Calculated properties

| compound | space group | system | expt. | theory | remark | result |
|---|---|---|---|---|---|---|
| MoW2VSi8 | Pmmm, orthorhombic | - | - | r²SCAN+D3(BJ) | - | volume 13 A^3/atom |
| AgAlS2 | P3m1 | +1.5% biaxial strain in the (11-20) plane, other dimensions held | - | DFT (PBEsol) | - | avg. NN distance r_NN 2.415 Å; smallest first-neighbour distance of silver 2.423 Å; longest Ag bond length in the first coordination shell 2.706 Å |
| AlZn2AuTe4 | I-42m, tetragonal | - | - | DFT (PBEsol) | - | Debye temperature from elastic constants 204.6 K |
| NiFeCo2Zr2 | C2/m, monoclinic | - | - | HSE06 hybrid DFT | doubtful | volume 15 A^3/atom |
| AgNCO | Cmcm | - | - | HSE06+D3(BJ) | - | lowest optical-branch frequency at the BZ center (negative for an imaginary mode) 17.48 cm^-1 |
| Al4N3P | Cm, monoclinic | shear strain of +2.25% between the [010] and [100] directions | - | HSE06 hybrid DFT | - | computed minimum direct band gap 1.296 eV; total energy per atom referenced to zero strain 1.811 meV per atom; shear stress component 2.054 GPa |
| B3NP2 | Imm2 | - | - | DFT-LDA | doubtful: it includes the strain energy of another functional's geometry | formation energy -0.5 eV atom⁻¹ |
| In2KCsCl6 | R3, rhombohedral | - | - | MACE-MPA-0 (machine-learned potential) | - | G_VRH 6.02 GPa; E_VRH 16.08 GPa; elastic stiffness constant C11 26.87 GPa; elastic stiffness constant C12 14.59 GPa; elastic stiffness constant C13 11.96 GPa; elastic stiffness constant C33 18.89 GPa |
| Co4RuWSi4 | Cmmm | - | - | DFT (PBEsol) | - | transverse sound velocity v_t of the polycrystalline aggregate 2.429 km s⁻¹; Debye temperature from elastic constants 356.5 K |
| LuSeF | P63/mmc, hexagonal | - | - | DFT (PBEsol) | - | formation energy -2.7 eV atom⁻¹ |
| SrCO3 | R3m, rhombohedral | - | SrCO3 (Pnma): volume 12.76 Å³/atom (diffraction) | PBEsol+D3(BJ) | - | volume 12 A^3/atom |
| NaCl-type CdSe | - | +2.4% isotropic strain within the (110) plane | unstrained CdSe (P63mc): zone-centre TO phonon 170 cm⁻¹ | HSE06 hybrid DFT | without LO-TO splitting | highest phonon wavenumber at q = 0 (without LO–TO splitting) 81 cm^-1 |
| Hf2InN | R3m | - | - | DFT (PBEsol) | - | v_L (polycrystal) 4.821 km s⁻¹; transverse sound velocity v_t of the polycrystalline aggregate 2.821 km s⁻¹; Debye temperature from elastic constants 366.4 K |
| PtLi2O3 | C2/m, monoclinic | +2.25% uniaxial strain parallel to [100] | - | DFT (PBEsol) | - | lowest optical-branch frequency at the BZ center (negative for an imaginary mode) 108.1 cm^-1; orientationally averaged electronic relative permittivity ε_r,∞ 5.506; direction-averaged n(0) 2.347 |
| CuV | P4/nmm, tetragonal | at 16 GPa | - | DFT-LDA | - | mean density of states in a window of roughly ±0.2 eV centred on E_F 1.032 states/eV per atom; Fermi-surface average of v_F 2.546 10⁵ m/s |
| Cd4SSe2Te | P4/mmm, tetragonal | - | - | SevenNet-l3i5 (machine-learned potential) | - | lowest optical-branch frequency at the BZ center (negative for an imaginary mode) -60.28 cm^-1 |
| Al2ZnSe4 | I-42m, tetragonal | -2% isotropic strain within the (110) plane | - | HISS | - | lowest optical-branch frequency at the BZ center (negative for an imaginary mode) 94.38 cm^-1 |
| wurtzite ZnSe | P63mc, hexagonal | - | band gap 2.8 eV (wurtzite, 0 K, direct) | DD-RSH-CAM | - | computed E_gap 3.1 eV |
| C15 ZrCo2 | Fd-3m | -0.8% uniaxial strain along [001] | - | MS2 | - | mean density of states in a window of roughly ±0.2 eV centred on E_F 1.240 states/eV per atom; total energy per atom referenced to zero strain 0.586 meV per atom; uniaxial stress (+ tensile, − compressive) -1.740 GPa |
| CsCl-type PdMn | - | - | PdMn (P4/mmm): band gap 0 eV (metallic, no gap) | HISS | not the ground state | computed E_gap 0.0 eV |
| MoP | P-6m2 | - | - | OFR2 | doubtful: it includes the strain energy of another functional's geometry | formation energy -0.7 eV atom⁻¹ |
| Zr4Ge2CN | P-3m1, trigonal | in the unit cell of Zr4Sn2CN | - | r2SCAN meta-GGA | - | avg. NN distance r_NN 2.502 Å; mean distance d_avg of the 12 nearest atoms from the Ge site 3.193 Å |
| In2Co | P4/mmm, tetragonal | - | In2Co (Fddd): volume 18.46 Å³/atom (diffraction) | DFT (PBEsol) | - | volume 19 A^3/atom |
| CoFe3Nb2 | R-3m, rhombohedral | - | - | DFT (PBEsol) | - | volume 12 A^3/atom |
| Rh4IrAl5 | P4/mmm | - | - | DFT (PBEsol) | - | ρ(300 K) 5 micro-ohm cm |
| RbKCaH4 | I4mm | +5.4% shear strain between [001] and [100] | - | r2SCAN meta-GGA | - | avg. NN distance r_NN 2.410 Å; smallest first-neighbour distance of rubidium 2.805 Å; longest Rb bond length in the first coordination shell 3.167 Å |
| Mg3CaTe4 | P-43m, cubic | - | - | r2SCAN meta-GGA | doubtful | harmonic mean of the directional hole effective masses 0.727 m_e |
| ZnHg3MgTe5 | R3m, rhombohedral | under uniaxial strain of +2.4% in the [11-20] direction, other dimensions fixed | - | r2SCAN meta-GGA | doubtful: differences from other cells or methods may come from unequal k-meshes, smearings or other settings; without LO-TO splitting | highest phonon wavenumber at q = 0 (without LO–TO splitting) 253 cm^-1 |
| VSbO5 | P4/nmm, tetragonal | - | - | GW (G0W0@HSE06) | - | computed E_gap 4.3 eV |
| AlMg2NO2 | Cmc21, orthorhombic | - | - | r2SCAN meta-GGA | - | mass density 2.951 g/cm^3; avg. NN distance r_NN 1.894 Å; length of lattice vector a 9.523 Å; b-axis lattice constant 5.606 Å; cell length c 5.127 Å; mean distance d_avg of the 4 nearest atoms from the Mg site 2.011 Å |
| CaSrSb2O4Cl2 | Amm2, orthorhombic | - | - | GW (G0W0@r²SCAN) | - | computed minimum direct band gap 5.008 eV |
| La2TeSeO6F2 | P1, triclinic | - | - | HSE06+BSE | doubtful | ground-state direct-exciton binding energy 1.359 eV; energy of the lowest optically active exciton 4.048 eV; refractive index at λ = 589 nm from the Bethe–Salpeter equation 1.871 |